DFT-PBE run on In2GaSb3 [P3m1], (11-20) surface, 4.5 Å film finished: theoretical minimum direct band gap = 1.425 eV
DFT (r2SCAN) run on Bi2Te3, Zn substituting for Bi in a sheet, 25% Zn finished: thickness between the outermost atoms = 7.674 Å, doped-site bond distance d_avg, averaged over the 6 nearest neighbours = 3.307 Å, areal strain based on area per atom = -4.421 %
DFT-PBEsol run on Ag2Ba2CS [P-6m2, #187], (11-20)-oriented surface, film thickness 4.3 Å finished: mean NN distance = 2.343 Å, slab thickness d between the centres of the outermost atoms = 3.205 Å, shortest interatomic distance = 1.964 Å
DFT-PBEsol run on alpha-silver aluminium oxide, (11-20)-oriented surface, film thickness 8.6 Å finished: ionization potential (IP) = 5.20 eV
DFT-PBE run on In2N5Sc2Y [C2/m, #12], (100)-oriented surface, film thickness 14.0 Å finished: E_vac − EF = 4.74 eV
DFT (r2SCAN) run on Ag2GeK2O6Si [C2, #5], Ni_Ag defect (site 2 of 2), sublattice concentration 1/6 finished: total spin moment per cell = 1 μB, largest atomic spin magnetic moment = 0.944 μB
DFT-PBEsol run on ZrTiNO [R3m], Nb substituting for Ti, 25% Nb finished: DOS within ~0.4 eV of EF = 0.411 states/eV per atom
DFT-PBEsol run on CsO6Os2 [I4_1/amd, #141], N_O defect, sublattice concentration 1/24 finished: energy of substitution = 2.19 eV
SevenNet-0 (machine-learned potential) run on MgZnSc4N4F4 [F-43m] finished: Voigt–Reuss–Hill shear modulus = 28.06 GPa, Hill-averaged Young's modulus = 77.30 GPa, C11 = 135.2 GPa, C12 = 90.01 GPa, C44 = 32.44 GPa, highest phonon frequency at q = 0 for the cell used in the calculation = 723.4 cm^-1
DFT-PBEsol run on Al4As2Ga2PSb3 [Pm, #6], Sn_Ga defect (next to 1 As, 1 P and 2 Sb), sublattice concentration 1/4 finished: lattice parameter along the a axis = 7.268 Å, b lattice parameter = 4.194 Å, lattice parameter c = 10.20 Å, doped-site bond distance d_avg, averaged over the 4 nearest neighbours = 2.713 Å, relative change in mean atomic volume = 2.399 %
DFT (LDA) run on CdSSe2Zn2 [Cm, #8] finished: directionally averaged hole effective mass (harmonic mean) = 0.197 m_e, Voigt–Reuss–Hill shear modulus = 26.68 GPa, Hill-averaged Young's modulus = 70.97 GPa, Voigt-Reuss-Hill Poisson ratio ν_VRH = 0.330, polycrystalline P-wave velocity = 4.437 km s⁻¹
rev-vdW-DF2 run on ordered HfS1.25Se0.75 [Cm, #8], 2D slab, 1-layer-thick film finished: ionization potential (IP) = 6.05 eV
vdW-DF-cx run on 2H-stannic sulfide [P-3m1, #164], 2D slab, 2-layer slab finished: ionization potential (IP) = 6.79 eV [experiment: SnS2 (P-3m1): ionisation energy 6.44 eV (single crystal, 300 K, slight surface contamination, possible band bending, XPS)]
PET-MAD-S 1.6 (machine-learned potential) run on VIr3 [Pm-3m], (111) surface, 4.4 Å film finished: specific surface energy = 2.64 J m-2
DFT-PBEsol run on Al2InN4Sc [P3m1, #156], Sc_Al^{×} defect (site 2 of 2), 32-atom cell, chemical potentials of the pure elements finished: E_form = -0.82 eV
HSE06@PBE run on 1T-SSeSn finished: theoretical energy band gap = 1.40 eV [experiment: SSeSn (alloy, P-3m1): band gap 1.59 eV (nanostructure, diffuse reflectance)]